Relaxed structures from a DFT study of Co on Si's site in Si2CN4 (Aea2)

They can include metastable forms and reference structures, such as a clean host or a free molecule. Learned potentials proposed many of the starting structures, and made any amorphous part.

A periodic cell (C12CoN48Si23, charge +1, net moment 4 μB), relaxed in HSE06 with forces of up to 0.30 eV/Å left:
84
Lattice="10.9346 0 0 5.4673 -6.963 -7.2743 5.4673 6.963 -7.2743" pbc="T T T"
C 10.824 -0.112 -14.287
C 16.414 -0.005 -14.31
N 13.816 -1.174 -11.875
N 19.32 -1.176 -11.906
C 13.644 0.011 -11.926
C 19.148 0.011 -11.902
N 13.455 1.196 -11.938
N 18.981 1.197 -11.855
Si 7.706 -4.155 -9.73
Si 13.156 -4.154 -9.703
Si 10.43 -2.81 -9.7
Si 15.869 -2.811 -9.722
Si 11.455 2.815 -9.689
Si 16.945 2.791 -9.715
Si 8.717 4.146 -9.669
Si 14.198 4.144 -9.692
C 10.95 -0.001 -9.46
C 16.419 -0.017 -9.455
N 16.597 1.166 -9.454
N 10.809 -1.191 -9.423
N 16.236 -1.2 -9.394
N 11.095 1.188 -9.446
N 17.104 -3.797 -9.065
N 11.642 -3.794 -8.953
N 8.911 -3.179 -8.964
N 15.705 3.723 -8.953
N 14.367 -3.185 -8.948
N 7.502 3.173 -8.939
N 12.965 3.198 -8.948
N 10.239 3.783 -8.944
Co 5.998 -4.198 -7.304
Si 11.48 -4.163 -7.279
Si 8.783 -2.796 -7.296
Si 14.133 -2.767 -7.301
Si 7.69 2.804 -7.273
Si 13.116 2.842 -7.276
Si 15.865 4.008 -7.29
Si 10.4 4.153 -7.272
N 13.766 -1.156 -7.062
C 13.639 0.036 -7.067
N 5.42 5.662 -7.14
N 11.114 -5.781 -7.008
N 8.405 -1.184 -7.02
C 8.232 0.002 -7.04
N 8.059 1.185 -7.008
N 13.513 1.221 -7.02
N 10.781 5.773 -7.011
N 5.267 -5.878 -6.892
N 12.998 -3.788 -6.521
N 7.567 -3.737 -6.503
N 10.277 -3.181 -6.527
N 15.645 -3.072 -6.464
N 6.169 3.142 -6.513
N 11.613 3.182 -6.522
N 8.88 3.798 -6.53
N 14.36 3.785 -6.531
Si 8.734 4.161 -4.857
Si 14.215 4.155 -4.855
Si 7.669 -4.12 -4.828
Si 13.139 -4.142 -4.839
Si 4.918 -2.776 -4.764
Si 10.409 -2.807 -4.849
Si 6.014 2.83 -4.829
Si 11.473 2.822 -4.844
N 5.322 -1.165 -4.562
N 10.767 -1.177 -4.601
C 5.47 0.026 -4.591
C 10.936 0.01 -4.61
N 5.619 1.209 -4.573
N 11.103 1.197 -4.566
N 6.144 -3.77 -4.092
N 11.624 -3.78 -4.102
N 3.408 -3.175 -4.068
N 8.897 -3.176 -4.086
N 7.528 3.184 -4.099
N 13.013 3.168 -4.131
N 4.8 3.812 -4.107
N 10.252 3.813 -4.124
C 2.739 -0.002 -2.168
C 8.243 -0.001 -2.181
N 8.072 1.184 -2.177
N 2.893 -1.189 -2.144
N 8.426 -1.186 -2.124
N 2.579 1.187 -2.131

A periodic cell (C12CoN48Si23, charge +1, net moment 4 μB), relaxed in HSE06 with forces of up to 0.23 eV/Å left:
84
Lattice="10.9346 0 0 5.4673 -6.963 -7.2743 5.4673 6.963 -7.2743" pbc="T T T"
C 10.857 -0.128 -14.278
C 16.416 -0.005 -14.31
N 13.46 1.202 -11.955
N 13.805 -1.169 -11.876
N 19.308 -1.172 -11.901
C 13.641 0.016 -11.932
C 19.144 0.016 -11.901
N 18.987 1.203 -11.857
Si 7.705 -4.155 -9.734
Si 13.156 -4.152 -9.702
Si 10.429 -2.81 -9.71
Si 15.868 -2.808 -9.724
Si 11.451 2.817 -9.687
Si 16.946 2.791 -9.719
Si 8.713 4.144 -9.665
Si 14.199 4.146 -9.691
C 10.95 -0.002 -9.461
C 16.416 -0.015 -9.455
N 16.595 1.168 -9.455
N 10.802 -1.191 -9.422
N 16.232 -1.197 -9.394
N 11.101 1.187 -9.45
N 17.105 -3.791 -9.063
N 11.641 -3.788 -8.956
N 8.915 -3.186 -8.966
N 14.367 -3.179 -8.95
N 12.967 3.196 -8.951
N 15.704 3.717 -8.955
N 7.5 3.166 -8.935
N 10.235 3.781 -8.939
Co 5.991 -4.179 -7.31
Si 11.483 -4.164 -7.283
Si 8.79 -2.793 -7.301
Si 14.133 -2.765 -7.303
Si 7.689 2.804 -7.269
Si 13.114 2.837 -7.277
Si 15.86 3.992 -7.29
Si 10.399 4.153 -7.267
N 13.735 -1.159 -7.08
C 13.632 0.036 -7.073
N 5.414 5.641 -7.13
N 11.118 -5.782 -7.013
N 8.396 -1.185 -7.025
C 8.232 0.002 -7.04
N 8.071 1.186 -7.005
N 13.528 1.224 -7.016
N 10.779 5.773 -7.008
N 5.343 -5.896 -6.888
N 12.998 -3.785 -6.524
N 7.561 -3.715 -6.5
N 10.28 -3.183 -6.532
N 15.64 -3.078 -6.458
N 6.165 3.132 -6.509
N 11.611 3.177 -6.523
N 8.879 3.799 -6.53
N 14.352 3.786 -6.532
Si 10.411 -2.81 -4.853
Si 8.733 4.163 -4.859
Si 14.209 4.161 -4.855
Si 7.672 -4.112 -4.824
Si 13.143 -4.137 -4.842
Si 4.917 -2.775 -4.761
Si 6.015 2.825 -4.822
Si 11.47 2.821 -4.845
N 10.769 -1.179 -4.61
C 5.465 0.024 -4.575
C 10.935 0.009 -4.61
N 5.615 1.208 -4.559
N 11.099 1.196 -4.559
N 5.317 -1.167 -4.54
N 6.148 -3.77 -4.091
N 11.626 -3.782 -4.107
N 3.405 -3.166 -4.064
N 8.899 -3.171 -4.085
N 7.53 3.187 -4.097
N 13.011 3.167 -4.135
N 4.799 3.813 -4.117
N 10.249 3.815 -4.125
C 2.737 -0.004 -2.171
C 8.242 -0.001 -2.178
N 8.071 1.184 -2.178
N 2.888 -1.191 -2.133
N 8.429 -1.185 -2.117
N 2.581 1.185 -2.147

A periodic cell (C12CoN48Si23, net moment 1 μB), relaxed in HSE06 with forces of up to 0.15 eV/Å left:
84
Lattice="10.9346 0 0 5.4673 -6.963 -7.2743 5.4673 6.963 -7.2743" pbc="T T T"
C 16.412 -0.008 -14.32
C 10.751 -0.018 -14.166
N 13.828 -1.194 -11.869
N 19.29 -1.187 -11.883
C 13.665 -0.007 -11.908
C 19.125 0.002 -11.882
N 13.496 1.18 -11.897
N 18.951 1.186 -11.827
Si 13.155 -4.158 -9.709
Si 7.705 -4.135 -9.697
Si 10.442 -2.809 -9.716
Si 15.882 -2.804 -9.69
Si 11.473 2.822 -9.707
Si 16.948 2.825 -9.707
Si 14.206 4.135 -9.705
Si 8.744 4.152 -9.7
C 10.959 0.004 -9.483
C 16.393 0.016 -9.465
N 11.085 1.195 -9.464
N 10.833 -1.188 -9.448
N 16.197 -1.164 -9.436
N 16.578 1.201 -9.443
N 11.643 -3.792 -8.958
N 17.133 -3.742 -8.973
N 8.929 -3.163 -8.973
N 14.37 -3.198 -8.954
N 7.526 3.186 -8.953
N 12.989 3.169 -8.954
N 10.258 3.788 -8.951
N 15.724 3.785 -8.957
Si 11.478 -4.157 -7.282
Si 8.75 -2.807 -7.305
Si 14.193 -2.815 -7.288
Si 7.687 2.818 -7.281
Si 13.147 2.811 -7.277
Si 10.421 4.14 -7.274
Si 15.882 4.124 -7.281
Co 5.943 -4.265 -7.249
C 8.205 -0.001 -7.053
C 13.643 -0.007 -7.056
N 11.094 -5.781 -7.024
N 8.363 -1.19 -7.028
N 13.746 -1.202 -7.044
N 8.05 1.186 -7.026
N 13.525 1.185 -7.02
N 5.345 5.754 -7.024
N 10.794 5.767 -7.015
N 5.183 -5.785 -6.721
N 7.557 -3.816 -6.564
N 12.993 -3.802 -6.529
N 10.254 -3.187 -6.537
N 15.725 -3.051 -6.531
N 6.172 3.173 -6.531
N 11.637 3.171 -6.521
N 8.906 3.778 -6.527
N 14.369 3.777 -6.529
Si 7.676 -4.149 -4.863
Si 13.153 -4.145 -4.85
Si 10.411 -2.82 -4.861
Si 6.013 2.822 -4.855
Si 8.751 4.143 -4.851
Si 14.212 4.15 -4.853
Si 4.954 -2.795 -4.84
Si 11.482 2.815 -4.841
N 10.76 -1.183 -4.621
C 5.464 0.013 -4.586
C 10.934 0.002 -4.621
N 5.607 1.203 -4.597
N 11.102 1.189 -4.571
N 5.315 -1.174 -4.516
N 6.173 -3.771 -4.107
N 11.639 -3.767 -4.105
N 3.437 -3.177 -4.1
N 8.901 -3.194 -4.106
N 7.531 3.172 -4.11
N 13.007 3.164 -4.107
N 4.803 3.805 -4.118
N 10.266 3.793 -4.097
N 2.9 -1.182 -2.167
N 8.363 -1.202 -2.169
C 2.744 0.007 -2.179
C 8.21 -0.013 -2.207
N 8.053 1.174 -2.195
N 2.582 1.194 -2.135

A periodic cell (C12CoN48Si23, net moment 5 μB), relaxed in HSE06 with forces of up to 0.14 eV/Å left:
84
Lattice="10.9346 0 0 5.4673 -6.963 -7.2743 5.4673 6.963 -7.2743" pbc="T T T"
C 10.882 -0.087 -14.253
C 16.398 0.002 -14.321
N 13.824 -1.184 -11.87
N 19.314 -1.178 -11.896
C 13.658 0.003 -11.891
C 19.139 0.008 -11.898
N 13.49 1.19 -11.86
N 18.957 1.191 -11.847
Si 7.705 -4.158 -9.73
Si 13.152 -4.149 -9.702
Si 10.425 -2.81 -9.706
Si 15.867 -2.812 -9.724
Si 11.46 2.828 -9.702
Si 16.941 2.803 -9.71
Si 8.723 4.139 -9.684
Si 14.209 4.144 -9.696
C 10.941 0.007 -9.473
C 16.42 -0.013 -9.473
N 11.09 1.196 -9.454
N 16.602 1.17 -9.457
N 10.791 -1.183 -9.439
N 16.237 -1.196 -9.436
N 17.105 -3.795 -9.051
N 11.638 -3.785 -8.953
N 8.908 -3.184 -8.962
N 12.972 3.196 -8.954
N 15.711 3.736 -8.953
N 14.37 -3.184 -8.95
N 7.509 3.17 -8.942
N 10.239 3.782 -8.943
Co 5.939 -4.175 -7.28
Si 11.48 -4.149 -7.277
Si 8.764 -2.821 -7.285
Si 14.165 -2.774 -7.282
Si 7.677 2.795 -7.273
Si 13.136 2.84 -7.28
Si 15.894 4.083 -7.285
Si 10.4 4.15 -7.273
N 13.675 -1.172 -7.095
C 8.226 -0.013 -7.05
C 13.599 0.024 -7.084
N 5.451 5.678 -7.068
N 11.093 -5.773 -7.026
N 8.375 -1.202 -7.025
N 8.079 1.175 -7.024
N 13.511 1.216 -7.027
N 10.766 5.779 -7.016
N 5.397 -5.855 -6.842
N 7.577 -3.784 -6.505
N 12.994 -3.793 -6.528
N 10.275 -3.169 -6.531
N 15.659 -3.02 -6.481
N 6.157 3.108 -6.523
N 11.626 3.193 -6.527
N 8.882 3.785 -6.534
N 14.368 3.796 -6.541
Si 10.411 -2.811 -4.852
Si 11.478 2.826 -4.852
Si 8.73 4.152 -4.862
Si 14.22 4.158 -4.867
Si 7.671 -4.138 -4.835
Si 13.145 -4.142 -4.849
Si 4.924 -2.773 -4.808
Si 6.007 2.814 -4.839
N 10.767 -1.176 -4.606
C 10.942 0.01 -4.619
N 11.113 1.196 -4.581
N 5.3 -1.167 -4.451
C 5.459 0.018 -4.524
N 5.615 1.204 -4.534
N 6.154 -3.764 -4.1
N 11.629 -3.776 -4.103
N 3.415 -3.182 -4.078
N 8.901 -3.179 -4.093
N 7.523 3.18 -4.102
N 13.014 3.172 -4.131
N 4.798 3.806 -4.11
N 10.247 3.799 -4.124
N 2.884 -1.196 -2.158
C 2.731 -0.009 -2.187
C 8.232 0 -2.189
N 2.578 1.18 -2.163
N 8.058 1.186 -2.182
N 8.406 -1.186 -2.145

A periodic cell (C12CoN48Si23, net moment 3 μB), relaxed in HSE06 with forces of up to 0.21 eV/Å left:
84
Lattice="10.9346 0 0 5.4673 -6.963 -7.2743 5.4673 6.963 -7.2743" pbc="T T T"
C 10.848 -0.118 -14.253
C 16.407 0.009 -14.328
N 13.855 -1.174 -11.883
N 19.33 -1.175 -11.9
C 13.651 0.008 -11.884
C 19.139 0.01 -11.906
N 18.948 1.19 -11.866
N 13.433 1.186 -11.84
Si 7.717 -4.162 -9.726
Si 13.164 -4.138 -9.691
Si 10.426 -2.8 -9.703
Si 15.898 -2.842 -9.706
Si 11.455 2.839 -9.707
Si 16.943 2.781 -9.719
Si 8.712 4.138 -9.678
Si 14.203 4.143 -9.702
N 10.785 -1.17 -9.455
C 10.943 0.018 -9.476
C 16.434 -0.034 -9.473
N 16.579 1.157 -9.464
N 16.288 -1.221 -9.43
N 11.1 1.206 -9.448
N 17.121 -3.84 -9.053
N 11.646 -3.768 -8.954
N 8.914 -3.176 -8.965
N 12.964 3.211 -8.952
N 15.707 3.717 -8.956
N 14.389 -3.188 -8.94
N 7.502 3.156 -8.937
N 10.234 3.787 -8.942
Co 5.919 -4.187 -7.265
Si 11.479 -4.136 -7.279
Si 8.745 -2.82 -7.288
Si 14.173 -2.756 -7.276
Si 7.697 2.796 -7.269
Si 13.129 2.836 -7.283
Si 15.878 4.018 -7.289
Si 10.406 4.158 -7.274
N 13.604 -1.165 -7.152
C 13.58 0.03 -7.108
N 5.43 5.656 -7.113
N 11.098 -5.766 -7.039
N 8.365 -1.194 -7.033
C 8.234 -0.005 -7.049
N 8.106 1.187 -7.012
N 13.544 1.227 -7.023
N 10.782 5.784 -7.019
N 5.3 -5.884 -6.859
N 7.577 -3.795 -6.519
N 12.99 -3.781 -6.526
N 10.265 -3.165 -6.533
N 15.653 -2.964 -6.474
N 6.172 3.122 -6.512
N 11.626 3.192 -6.525
N 8.888 3.8 -6.53
N 14.365 3.794 -6.536
Si 7.654 -4.135 -4.852
Si 13.14 -4.135 -4.852
Si 10.401 -2.815 -4.854
Si 8.748 4.157 -4.853
Si 14.224 4.157 -4.857
Si 4.906 -2.758 -4.811
Si 6.022 2.818 -4.822
Si 11.486 2.819 -4.85
N 10.755 -1.182 -4.593
C 10.946 0.001 -4.62
N 11.133 1.186 -4.596
C 5.454 0.026 -4.496
N 5.649 1.209 -4.526
N 5.258 -1.15 -4.4
N 11.62 -3.783 -4.107
N 6.143 -3.748 -4.104
N 3.404 -3.181 -4.069
N 8.892 -3.187 -4.096
N 7.535 3.194 -4.092
N 13.022 3.167 -4.133
N 4.808 3.813 -4.11
N 10.26 3.789 -4.114
C 2.752 -0.014 -2.184
C 8.244 0.005 -2.19
N 2.646 1.179 -2.189
N 8.055 1.188 -2.177
N 2.854 -1.207 -2.121
N 8.441 -1.179 -2.148

A periodic cell (C12CoN48Si23, net moment 5 μB), relaxed in HSE06 with forces of up to 0.13 eV/Å left:
84
Lattice="10.9346 0 0 5.4673 -6.963 -7.2743 5.4673 6.963 -7.2743" pbc="T T T"
C 16.402 0.006 -14.326
C 10.874 -0.081 -14.247
N 13.862 -1.174 -11.879
N 19.328 -1.176 -11.887
C 13.659 0.007 -11.886
C 19.141 0.008 -11.897
N 18.949 1.189 -11.855
N 13.454 1.188 -11.841
Si 7.713 -4.166 -9.737
Si 13.151 -4.143 -9.702
Si 10.419 -2.804 -9.706
Si 15.876 -2.831 -9.721
Si 11.458 2.836 -9.701
Si 16.938 2.786 -9.713
Si 8.71 4.133 -9.679
Si 14.214 4.146 -9.693
N 10.769 -1.172 -9.451
C 10.936 0.015 -9.474
C 16.426 -0.031 -9.475
N 16.578 1.156 -9.469
N 16.274 -1.22 -9.428
N 11.101 1.203 -9.446
N 11.639 -3.768 -8.954
N 17.113 -3.818 -9.048
N 8.906 -3.188 -8.959
N 12.971 3.206 -8.954
N 15.716 3.728 -8.951
N 14.376 -3.192 -8.948
N 7.508 3.142 -8.942
N 10.235 3.789 -8.944
Co 5.929 -4.173 -7.272
Si 11.478 -4.143 -7.28
Si 8.757 -2.826 -7.283
Si 14.16 -2.766 -7.286
Si 7.683 2.788 -7.269
Si 13.143 2.843 -7.283
Si 15.898 4.083 -7.286
Si 10.404 4.152 -7.273
N 13.638 -1.165 -7.142
C 13.601 0.032 -7.1
N 5.448 5.685 -7.068
N 11.095 -5.769 -7.036
N 8.35 -1.21 -7.024
C 8.219 -0.019 -7.041
N 8.091 1.172 -7.006
N 13.553 1.227 -7.017
N 10.772 5.782 -7.018
N 5.378 -5.849 -6.837
N 7.572 -3.794 -6.504
N 12.99 -3.786 -6.526
N 10.272 -3.167 -6.529
N 15.653 -2.997 -6.479
N 6.16 3.109 -6.524
N 11.631 3.19 -6.531
N 8.887 3.785 -6.534
N 14.373 3.801 -6.541
Si 13.139 -4.143 -4.85
Si 11.485 2.822 -4.858
Si 8.74 4.155 -4.862
Si 14.226 4.16 -4.867
Si 7.665 -4.137 -4.83
Si 4.911 -2.764 -4.804
Si 10.407 -2.814 -4.848
Si 6.017 2.818 -4.838
N 10.759 -1.179 -4.596
C 10.946 0.005 -4.622
N 11.132 1.189 -4.597
C 5.454 0.024 -4.515
N 5.65 1.203 -4.539
N 5.254 -1.154 -4.427
N 11.624 -3.784 -4.104
N 6.148 -3.748 -4.099
N 3.405 -3.184 -4.074
N 8.897 -3.178 -4.09
N 7.528 3.195 -4.1
N 13.016 3.178 -4.135
N 4.802 3.801 -4.109
N 10.253 3.785 -4.123
C 2.735 -0.019 -2.192
C 8.232 0.003 -2.193
N 2.626 1.175 -2.203
N 8.035 1.185 -2.188
N 2.843 -1.211 -2.128
N 8.433 -1.178 -2.149

A periodic cell (C12CoN48Si23, charge +2, net moment 1 μB), relaxed in DD-RSH-CAM with forces of up to 0.22 eV/Å left:
84
Lattice="10.9346 0 0 5.4673 -6.963 -7.2743 5.4673 6.963 -7.2743" pbc="T T T"
C 16.384 0.019 -14.349
C 10.841 -0.229 -14.154
N 19.336 -1.168 -11.979
C 13.669 0.038 -11.957
C 19.141 0.008 -11.953
N 13.49 1.222 -11.978
N 13.833 -1.139 -11.919
N 18.951 1.183 -11.895
Si 7.764 -4.175 -9.781
Si 15.837 -2.768 -9.757
Si 13.159 -4.16 -9.705
Si 10.445 -2.785 -9.713
Si 11.454 2.841 -9.686
Si 16.96 2.779 -9.717
Si 8.703 4.132 -9.655
Si 14.229 4.163 -9.653
N 10.722 -1.148 -9.455
C 10.929 0.027 -9.497
C 16.472 -0.039 -9.456
N 16.67 1.124 -9.524
N 11.135 1.2 -9.496
N 16.274 -1.217 -9.33
N 17.143 -3.736 -9.104
N 8.933 -3.218 -8.954
N 11.668 -3.738 -8.944
N 14.399 -3.224 -8.94
N 7.496 3.17 -8.917
N 12.955 3.244 -8.945
N 15.707 3.645 -8.929
N 10.226 3.787 -8.936
Si 11.495 -4.154 -7.282
Si 8.85 -2.773 -7.3
Si 14.086 -2.735 -7.319
Si 7.703 2.779 -7.264
Si 13.091 2.848 -7.284
Si 15.867 3.893 -7.27
Si 10.385 4.178 -7.273
Co 5.93 -4.242 -7.235
N 13.688 -1.14 -7.191
N 11.13 -5.772 -7.063
C 8.221 -0.025 -7.059
C 13.551 0.043 -7.146
N 8.1 1.152 -7.056
N 13.409 1.213 -7.065
N 8.334 -1.218 -7.018
N 5.318 5.547 -6.978
N 10.694 5.814 -7.045
N 5.398 -6.012 -6.736
N 13.002 -3.775 -6.513
N 7.643 -3.719 -6.452
N 10.304 -3.173 -6.512
N 6.19 3.073 -6.492
N 11.614 3.242 -6.52
N 14.365 3.714 -6.525
N 8.879 3.782 -6.524
N 15.572 -3.019 -6.421
Si 11.472 2.843 -4.863
Si 8.725 4.177 -4.868
Si 14.223 4.159 -4.875
Si 13.141 -4.149 -4.837
Si 10.435 -2.78 -4.832
Si 6.022 2.818 -4.804
Si 7.713 -4.097 -4.746
Si 4.899 -2.745 -4.719
N 5.275 -1.14 -4.571
N 10.781 -1.145 -4.627
C 10.944 0.037 -4.633
N 11.104 1.219 -4.592
C 5.467 0.038 -4.55
N 5.66 1.205 -4.487
N 11.641 -3.758 -4.09
N 6.165 -3.723 -4.09
N 7.527 3.222 -4.086
N 13.016 3.184 -4.147
N 4.793 3.797 -4.104
N 10.242 3.824 -4.132
N 3.411 -3.205 -4.041
N 8.932 -3.146 -4.045
N 2.876 -1.187 -2.173
C 2.679 -0.018 -2.194
C 8.275 0.004 -2.171
N 2.461 1.161 -2.154
N 8.033 1.169 -2.207
N 8.537 -1.158 -2.08

A periodic cell (C12CoN48Si23, charge +1), relaxed in DD-RSH-CAM:
84
Lattice="10.9346 0 0 5.4673 -6.963 -7.2743 5.4673 6.963 -7.2743" pbc="T T T"
C 10.869 0.001 -14.347
C 16.415 -0.011 -14.33
N 13.864 -1.195 -11.883
N 19.319 -1.169 -11.892
C 13.671 -0.022 -11.926
C 19.139 0.01 -11.909
N 13.469 1.154 -11.937
N 18.965 1.189 -11.89
Si 7.71 -4.162 -9.673
Si 13.139 -4.166 -9.692
Si 10.43 -2.813 -9.689
Si 15.852 -2.794 -9.681
Si 11.468 2.809 -9.676
Si 16.945 2.816 -9.698
Si 8.743 4.143 -9.688
Si 14.197 4.137 -9.69
C 10.95 -0.004 -9.478
C 16.407 0.004 -9.483
N 11.126 1.174 -9.466
N 16.608 1.175 -9.478
N 10.776 -1.183 -9.447
N 16.201 -1.172 -9.445
N 11.64 -3.778 -8.93
N 17.128 -3.72 -8.901
N 8.921 -3.197 -8.938
N 14.363 -3.209 -8.932
N 7.509 3.204 -8.934
N 12.972 3.198 -8.925
N 15.706 3.749 -8.935
N 10.242 3.759 -8.927
Si 11.466 -4.164 -7.265
Si 8.744 -2.789 -7.291
Si 14.164 -2.793 -7.289
Si 7.683 2.821 -7.268
Si 13.14 2.826 -7.257
Si 10.414 4.14 -7.257
Si 15.867 4.101 -7.272
Co 5.955 -4.182 -7.23
C 8.182 0.002 -7.064
C 13.681 0.016 -7.058
N 16.235 5.793 -7.101
N 11.14 -5.798 -7.029
N 8.364 -1.179 -7.04
N 13.851 -1.166 -7.045
N 7.996 1.175 -7.046
N 13.51 1.192 -7.031
N 10.754 5.777 -7.04
N 5.396 -5.748 -6.94
N 7.504 -3.78 -6.527
N 12.973 -3.752 -6.506
N 10.218 -3.225 -6.509
N 15.725 -3.113 -6.519
N 6.18 3.217 -6.506
N 11.642 3.197 -6.49
N 8.912 3.751 -6.5
N 14.371 3.776 -6.498
Si 7.67 -4.174 -4.82
Si 13.147 -4.138 -4.839
Si 4.967 -2.791 -4.801
Si 10.401 -2.823 -4.844
Si 5.999 2.831 -4.839
Si 11.471 2.805 -4.824
Si 8.739 4.128 -4.833
Si 14.199 4.158 -4.823
N 5.324 -1.168 -4.596
N 10.73 -1.181 -4.647
C 5.48 0.016 -4.637
C 10.934 -0.007 -4.641
N 5.634 1.194 -4.637
N 11.136 1.167 -4.593
N 6.175 -3.769 -4.075
N 11.642 -3.753 -4.086
N 3.449 -3.19 -4.09
N 8.899 -3.221 -4.084
N 7.503 3.192 -4.081
N 12.974 3.198 -4.057
N 4.776 3.778 -4.081
N 10.241 3.75 -4.064
N 2.929 -1.18 -2.194
N 8.407 -1.188 -2.187
C 2.733 -0.008 -2.193
C 8.211 -0.013 -2.22
N 8.022 1.163 -2.208
N 2.525 1.168 -2.14

A periodic cell (C12CoN48Si23, charge +1, net moment 4 μB), relaxed in DD-RSH-CAM with forces of up to 0.13 eV/Å left:
84
Lattice="10.9346 0 0 5.4673 -6.963 -7.2743 5.4673 6.963 -7.2743" pbc="T T T"
C 21.675 -0.14 -14.293
C 16.402 0.013 -14.341
N 19.333 -1.175 -11.935
N 13.87 -1.148 -11.862
C 13.667 0.029 -11.897
C 19.142 0.002 -11.934
N 13.464 1.202 -11.886
N 18.945 1.176 -11.888
Si 7.762 -4.17 -9.767
Si 13.145 -4.155 -9.704
Si 10.427 -2.795 -9.7
Si 15.827 -2.765 -9.741
Si 11.461 2.828 -9.679
Si 16.942 2.801 -9.698
Si 8.714 4.129 -9.656
Si 14.217 4.15 -9.671
N 10.753 -1.162 -9.473
C 10.937 0.016 -9.49
C 16.474 -0.031 -9.454
N 16.657 1.135 -9.495
N 11.12 1.192 -9.464
N 16.293 -1.216 -9.36
N 17.14 -3.726 -9.051
N 11.654 -3.744 -8.935
N 8.916 -3.216 -8.942
N 14.382 -3.209 -8.938
N 7.49 3.19 -8.914
N 12.96 3.226 -8.933
N 15.699 3.688 -8.927
N 10.228 3.774 -8.927
Si 11.48 -4.148 -7.27
Si 8.784 -2.811 -7.261
Si 14.117 -2.763 -7.298
Si 7.685 2.792 -7.253
Si 13.112 2.843 -7.272
Si 15.88 4.033 -7.266
Si 10.39 4.169 -7.263
Co 6.041 -4.341 -7.2
N 8.463 -1.172 -7.083
N 13.805 -1.147 -7.119
C 8.274 0.002 -7.081
C 13.614 0.032 -7.109
N 13.422 1.197 -7.058
N 16.141 -5.91 -6.998
N 11.135 -5.776 -7.047
N 8.087 1.177 -7.041
N 5.343 5.637 -7.012
N 10.73 5.804 -7.045
N 12.991 -3.765 -6.505
N 7.59 -3.718 -6.457
N 10.286 -3.182 -6.505
N 6.168 3.101 -6.505
N 11.618 3.225 -6.513
N 14.373 3.722 -6.515
N 8.879 3.794 -6.513
N 15.617 -3.095 -6.433
Si 11.472 2.832 -4.854
Si 8.721 4.18 -4.853
Si 14.223 4.155 -4.869
Si 13.14 -4.152 -4.829
Si 7.701 -4.104 -4.809
Si 10.425 -2.794 -4.834
Si 6.014 2.818 -4.828
Si 4.921 -2.772 -4.73
N 5.28 -1.157 -4.605
N 10.775 -1.154 -4.617
C 5.472 0.023 -4.592
C 10.948 0.024 -4.625
N 11.123 1.205 -4.584
N 5.658 1.191 -4.54
N 11.641 -3.757 -4.079
N 6.168 -3.74 -4.074
N 8.927 -3.172 -4.06
N 7.516 3.21 -4.089
N 13.008 3.185 -4.132
N 4.783 3.774 -4.091
N 10.239 3.796 -4.108
N 3.42 -3.209 -4.044
N 2.906 -1.178 -2.192
C 2.685 -0.015 -2.199
C 8.242 0.004 -2.201
N 2.449 1.162 -2.157
N 8.024 1.177 -2.213
N 8.461 -1.166 -2.15

A periodic cell (C12CoN48Si23, charge -1, net moment 4 μB), relaxed in DD-RSH-CAM with forces of up to 0.16 eV/Å left:
84
Lattice="10.9346 0 0 5.4673 -6.963 -7.2743 5.4673 6.963 -7.2743" pbc="T T T"
C 16.394 0.02 -14.354
C 10.814 -0.153 -14.274
N 19.365 -1.169 -11.936
N 13.872 -1.143 -11.894
C 13.661 0.033 -11.888
C 19.149 0.003 -11.936
N 18.925 1.172 -11.891
N 13.452 1.203 -11.834
Si 7.692 -4.147 -9.722
Si 13.161 -4.133 -9.683
Si 10.417 -2.811 -9.698
Si 15.898 -2.849 -9.701
Si 11.463 2.841 -9.699
Si 16.939 2.788 -9.692
Si 8.709 4.139 -9.661
Si 14.221 4.15 -9.67
N 10.741 -1.159 -9.508
N 16.211 -1.198 -9.466
C 10.94 0.016 -9.512
C 16.416 -0.028 -9.501
N 16.618 1.148 -9.495
N 11.138 1.192 -9.475
N 17.12 -3.811 -9.066
N 11.656 -3.739 -8.932
N 8.925 -3.209 -8.941
N 14.395 -3.216 -8.921
N 7.497 3.174 -8.914
N 12.958 3.236 -8.933
N 15.706 3.703 -8.924
N 10.225 3.763 -8.924
Si 11.484 -4.125 -7.264
Si 8.752 -2.837 -7.263
Si 14.181 -2.773 -7.26
Si 7.687 2.785 -7.252
Si 13.126 2.842 -7.271
Si 15.905 4.054 -7.257
Si 10.392 4.163 -7.265
Co 5.912 -4.229 -7.241
N 13.651 -1.162 -7.175
N 11.121 -5.768 -7.064
N 8.445 -1.178 -7.093
C 8.277 -0.004 -7.082
C 13.558 0.021 -7.13
N 13.448 1.207 -7.051
N 10.733 5.807 -7.057
N 5.27 -5.939 -6.979
N 8.123 1.178 -7.031
N 5.451 5.611 -6.972
N 7.584 -3.75 -6.473
N 12.98 -3.765 -6.501
N 10.275 -3.172 -6.508
N 6.168 3.067 -6.501
N 11.63 3.234 -6.51
N 14.381 3.743 -6.518
N 8.883 3.791 -6.511
N 15.632 -3.001 -6.443
Si 14.229 4.147 -4.862
Si 7.676 -4.105 -4.835
Si 13.142 -4.143 -4.836
Si 4.9 -2.767 -4.8
Si 10.416 -2.804 -4.835
Si 6.026 2.8 -4.817
Si 11.478 2.841 -4.843
Si 8.737 4.181 -4.844
N 10.762 -1.161 -4.608
C 10.951 0.017 -4.642
N 11.138 1.194 -4.638
C 5.456 0.016 -4.49
N 5.705 1.18 -4.509
N 5.207 -1.145 -4.409
N 11.636 -3.76 -4.077
N 6.16 -3.72 -4.082
N 8.916 -3.177 -4.06
N 7.525 3.224 -4.077
N 13.006 3.199 -4.125
N 4.794 3.767 -4.095
N 10.24 3.789 -4.11
N 3.414 -3.214 -4.04
N 2.616 1.171 -2.257
C 2.743 -0.011 -2.219
C 8.243 0.009 -2.201
N 8.003 1.176 -2.222
N 2.873 -1.197 -2.14
N 8.477 -1.16 -2.144
